Task: estimate the r²SCAN result for triclinic Au2HPS4 in P1, #1 ((001) biaxial strain, ε = +2%).
Answer: volume 24.7 Å³ per atom

Q: What does MACE-MPA-0 (machine-learned potential) give for rhombohedral CdMgO2 in R3m, #160?
A: The volume is 14.5 Å³ per atom.

Q: What does AM05 give for V3Mo2 in R-3m?
A: The volume is 13.8 Å³ per atom.

Task: estimate the r²SCAN result for orthorhombic AuCa2 in Cmce, #64.
Answer: volume 34.0 Å³ per atom

Task: estimate the PET-MAD-S 1.6 (machine-learned potential) result for B1 BaTe.
Answer: volume 43.7 Å³ per atom
In experiments on it, the volume is 42.62 Å³/atom (diffraction).

Q: What does GGA-PBEsol give for rhombohedral V3TaHf2N6 in R32, #155?
A: The volume is 9.7 Å³ per atom.

Task: estimate the HSEsol result for zincblende GaN (pressurized to 12 GPa).
Answer: volume 10.6 Å³ per atom
In experiments on GaN (P63mc) at ambient pressure, the volume is 11.52 Å³/atom (diffraction).

Q: What does PET-OMat-S (machine-learned potential) give for hexagonal Al3AuMg3Si2 in P-62m, #189?
A: The volume is 17.9 Å³ per atom.

Task: estimate the PET-OMAD-S (machine-learned potential) result for O3-NaScO2 in R-3m.
Answer: volume 11.6 Å³ per atom
As measured, it has a volume of 11.77 Å³/atom (diffraction).

Q: What does r2SCAN+D3(BJ) give for trigonal TiHf2Se3Te3 in P3m1, #156 (+3% [11-20] uniaxial strain)?
A: The volume is 27.4 Å³ per atom.

Q: What does SCAN+rVV10 give for CuIn2PSe2 in I-4m2 (at 4 GPa)?
A: The volume is 23.3 Å³ per atom.

Task: estimate the GGA-PBEsol result for tetragonal TiNaSe2 in I-4m2, #119.
Answer: volume 23.6 Å³ per atom

Q: What does HSE give for TaV2Si6 in C222?
A: The volume is 13.1 Å³ per atom.

Q: What does GGA-PBEsol give for Ge2Si3 in Cm?
A: The volume is 21.0 Å³ per atom.

Q: What does GGA-PBEsol give for HfV3C4 in Pm-3m?
A: The volume is 9.7 Å³ per atom.

Q: What does GGA-PBEsol give for monoclinic Ga2CaSiP3N in Cm, #8?
A: The volume is 18.1 Å³ per atom.

Q: What does GFN1-xTB (tight binding) give for monoclinic Pt2NbTaS6Se2 in Cm, #8 ((001) biaxial strain, ε = -1.5%)?
A: The volume is 16.6 Å³ per atom.

Q: What does PET-MAD-S 1.6+D3(BJ) (machine-learned potential) give for ScInN2 in R3m (+0.75% uniaxial strain along [0001])?
A: The volume is 15.0 Å³ per atom.

Q: What does SCAN give for tetragonal GeSi4 in I-4m2, #119 (pressurized to 1 GPa)?
A: The volume is 20.3 Å³ per atom.

Q: What does SOGGA give for hexagonal RuB in P63/mmc, #194?
A: The volume is 9.9 Å³ per atom.

Task: estimate the LDA result for rhombohedral Ga7As3Sb4 in R3m, #160.
Answer: volume 25.7 Å³ per atom

Task: estimate the HSE result for tetragonal NiCu3 in I4/mmm, #139.
Answer: volume 11.5 Å³ per atom

Task: estimate the HSE06+D3(BJ) result for trigonal Pt2Se3Te in P3m1, #156.
Answer: volume 19.9 Å³ per atom

Task: estimate the optB88-vdW result for orthorhombic HfSrO3 in Cmcm, #63 ((001) biaxial strain, ε = +3%).
Answer: volume 14.3 Å³ per atom